Calculated properties

At the PET-MAD-S 1.6+D3(BJ) (machine-learned potential) level, triclinic C4H6O2S2 (P-1, triclinic) shows a V/N of 10.7 A^3/atom. Experiment gives C4H6O2S2 (P-1) a volume of 10.92 Å³/atom (153 K, diffraction).

According to DFT-r2SCAN, Ti3VMo4Pd4 (P-1) has a V/N of 15.2 A^3/atom.

At the DFT-HSE06 level, monoclinic Ir4In3Sn3 (P2/m, monoclinic) shows a V/N of 19.3 A^3/atom.

According to DFT-PBEsol, tetragonal Sr3Pb2O7 (I4/mmm, tetragonal) has a V/N of 15.6 A^3/atom.

At the rev-vdW-DF2 level, MnP2Se2 (P-3m1) shows a V/N of 19.7 A^3/atom.

At the DFT (LDA) level, rhombohedral rubidium azide (RbN3) (R-3m, rhombohedral) shows a V/N of 21.0 A^3/atom.

According to DFT-PBEsol, monoclinic Sr2Ca2MgCdP4 (Cm, monoclinic) (uniaxially strained by -1% along [100]) has a V/N of 24.1 A^3/atom.

At the DFT-r2SCAN level, monoclinic CsIBr (Cm, monoclinic) (Cm ordered phase, 25% dissimilar pairs) shows a V/N of 52.9 A^3/atom.